Calculated properties

1. TiPd3Si5 [No. 44]: mBEEF mean atomic volume 15.9 Å³ per atom
2. RuBC [No. 11]: MACE-MPA-0 (machine-learned potential) mean atomic volume 8.7 Å³ per atom
3. FeCoPd4Si10 [No. 12]: r2SCAN (remark: doubtful) mean atomic volume 13.0 Å³ per atom
4. beta-GaSe [P63/mmc]: r2SCAN+D3(BJ) mean atomic volume 24.5 Å³ per atom; vs measured: volume 24.13 Å³/atom (diffraction)